First-principles data

Cu<sub>4</sub>Au<sub>5</sub>Al (P4/m); DFT-r2SCAN; bulk modulus 156 GPa
Be<sub>5</sub>ZnAs<sub>2</sub>Se<sub>3</sub> (C222<sub>1</sub>); r²SCAN+rVV10; bulk modulus 81 GPa
Ac2MgCd3Al4 (P-4m2); DFT-PBEsol; bulk modulus 63 GPa
Y<sub>3</sub>O (R-3c); DFT-r2SCAN; bulk modulus 71 GPa
Ti3TcZn (I4mm, #107); DFT-r2SCAN; bulk modulus 144 GPa
CuHg2CdGaTe5 (C2221); r²SCAN+rVV10; bulk modulus 48 GPa
HgTiO<sub>3</sub> (R-3c); DFT-r2SCAN; bulk modulus 205 GPa
As<sub>2</sub>TeO<sub>8</sub> (Cc); r²SCAN+rVV10; bulk modulus 117 GPa
InSn<sub>2</sub>Sb (I-42d); r²SCAN+rVV10; bulk modulus 42 GPa
TlBiSe2 (P-3m1); r²SCAN+rVV10; bulk modulus 42 GPa; vs experiment: TlBiSe2 (R-3m): bulk modulus 35.1 GPa (powder, equation of state under pressure)
Co<sub>3</sub>NiSi<sub>4</sub> (R3); DFT-r2SCAN; bulk modulus 238 GPa
Pd<sub>5</sub>Au<sub>7</sub> (C2/m); DFT-r2SCAN; bulk modulus 167 GPa